Calculated properties

| formula | space group | case | theory | remark | calculated band gap [eV] | observed |
|---|---|---|---|---|---|---|
| ordered WSe1.25Te0.75 | Cm | - | r²SCAN0 | - | 1.89 | - |
| FeMo3N4 | P2/m | +3% uniaxial strain along [010] | PBEsol | - | 0.00 | - |
| ordered Hf0.75Zr0.25O2 | Cmmm | at 2.5 GPa | r2SCAN | - | 4.02 | - |
| Br3CsSr | Pnma | - | PBEsol | - | 4.35 | - |
| ordered Hf0.5Zr0.5Se2 | Pmmn | - | r2SCAN | - | 0.63 | - |
| Zr2HfTiO8 | P1 | - | HSE06 | - | 4.55 | - |
| ordered MoS0.5Se1.5 | - | freestanding sheet, +2% uniaxial strain along a shortest lattice vector | HSE06 | - | 1.91 | - |
| CdNb2O7Zn | Imma | - | r2SCAN | - | 2.29 | - |
| Bi2Ga4Se6Te3 | - | sheet, on the lattice of Bi2Sb4Se6Te3 | r2SCAN | - | 0.35 | - |
| Sc2AlIn3N6 | P1 | - | LDA | - | 1.65 | - |
| 3R-MoSe2 | - | +1.5% biaxial strain in the (0001) plane, other dimensions held | GFN1-xTB (tight binding) | doubtful: it relaxed to a cell whose proportions differ from the given one's by over 8% | 0.84 | MoSe2 (3-layer polytype, R3m): optical gap = 1.4 eV (nanostructure, 2 layers, 4 K, photoluminescence) |
| SnSi2Ge3 | I-4m2 | - | PBE0 | - | 1.45 | - |
| O2Ti(B) | - | at 4 GPa | HSE06 | - | 4.37 | TiO2 (TiO2 (B), C2/m): band gap = 3.0 eV (n-type) |
| phenacite-type Ge3N4 | - | started as P63/m | HSE06@PBE | - | 3.31 | - |
| ordered In0.25Al0.75As | Cm | -2% uniaxial strain along [001] | PBE | - | 1.29 | - |
| rock-salt MgS | Fm-3m | - | HSE06@PBE | - | 3.90 | - |
| ScTlSe2 | R-3m | -1.2% uniaxial strain along [0001] | r2SCAN | - | 0.85 | - |
| MgO3Zn2 | P3m1 | - | LDA | - | 1.38 | MgO3Zn2 (alloy, P63mc): band gap = 3.99 eV (film, optical transmission) |
| GaAlPSb | Pmm2 | - | PBE | - | 0.23 | - |
| Hf3Se5Te | - | sheet, +1.6% uniaxial strain along a shortest lattice vector | HSE06@PBE | - | 1.22 | - |
| ordered In0.5Ga0.25Al0.25Sb | P3m1 | +2.4% biaxial strain in the (0001) plane | HSE03 | - | 0.00 | - |
| double perovskite LiO6ReSr2 | Fm-3m | +3% uniaxial strain along [111] | r2SCAN | - | 2.11 | - |
| Nb5Ru7TaTi | Amm2 | +2% uniaxial strain along [100] | r2SCAN | - | 0.00 | - |
| monoclinic NbTe2 | C2/m | -0.8% biaxial strain in the (001) plane | PBE+D3(BJ) | - | 0.00 | unstrained NbTe2 (C2/m): band gap = 0 eV (a metal, no gap) |
| Al2O6SrTi | I-42m | - | HSE06 | - | 2.83 | - |
| 2H-MoTe2 | P6_3/mmc | - | HSE06 | - | 1.17 | band gap = 1.0 eV (indirect, bulk) |
| EuMg2Sb2 | P-3m1 | - | PBE | - | 0.00 | - |
| BeCGeTe | I2_12_12_1 | -0.8% uniaxial strain along [100] | PBEsol | - | 0.00 | - |
| CrSi2 | P6_422 | -0.75% biaxial strain in the (0001) plane | PBE | - | 0.36 | unstrained CrSi2 (C40, P6222): band gap = 0.35 eV (single crystal) |
| Tl | Fm-3m | +3% shear strain between [001] and [110] | WC | - | 0.00 | unstrained Tl (P63/mmc): band gap = 0 eV (a metal, no gap) |
| wurtzite AlN | P6_3mc | - | GW (G₀W₀@PBE) | - | 5.59 | band gap = 6.2 eV (2H, 300 K) |
| Sn2PtTe6 | P-3m1 | - | PW91 | - | 0.00 | - |